When AuAgBr2 in P3m1 is calculated with DFT-LDA, the theoretical smallest direct gap is 0.308 eV. Experiment gives unstrained Si3N4 (Fd-3m) a band gap of 5.05 eV. We ran GGA-PBE on β-Si3N4 in P63/m (uniaxial strain ε = -0.5% along [0001]) and found that its theoretical smallest direct gap is 4.518 eV. Experiment gives SnO2 (P42/mnm) a band gap of 3.6 eV (n-type). When SnO2 in P6222 (pressure: 6 GPa) is calculated with LAK, the theoretical smallest direct gap is 2.242 eV. When WMo3S8 in P-6m2 (+1% biaxial strain in the (0001) plane) is calculated with PBE0@PBE, the theoretical smallest direct gap is 2.812 eV. When GaBP2 in P3m1 is calculated with HSEsol, the theoretical smallest direct gap is 1.162 eV. When Ba3B2As4 in P212121 (biaxially strained by +2% in the (010) plane) is calculated with r2SCAN meta-GGA, the theoretical smallest direct gap is 1.763 eV. When YOI in P4/nmm is calculated with GW (G₀W₀@PBE), the theoretical smallest direct gap is 5.108 eV. We ran DFT-LDA on In3AlN4 in Pm (+3% biaxial strain in the (001) plane) and found that its theoretical smallest direct gap is 0.164 eV. When SnSi3Ge4 in P-4m2 is calculated with HSE06@PBE, the theoretical smallest direct gap is 0.898 eV. We ran HSE06@PBE on Sn2S3O12 in R-3 (biaxially strained by -3% in the (0001) plane) and found that its theoretical smallest direct gap is 4.424 eV. When NbTaK2O6 in P4mm (biaxially strained by -1% in the (001) plane) is calculated with revPBE, the theoretical smallest direct gap is 2.477 eV. Experimentally, GeO2 (P42/mnm) has a band gap of 4.68 eV (rutile). When rutile GeO2 in P42/mnm (started as rutile) is calculated with DFT-LDA, the theoretical smallest direct gap is 1.287 eV.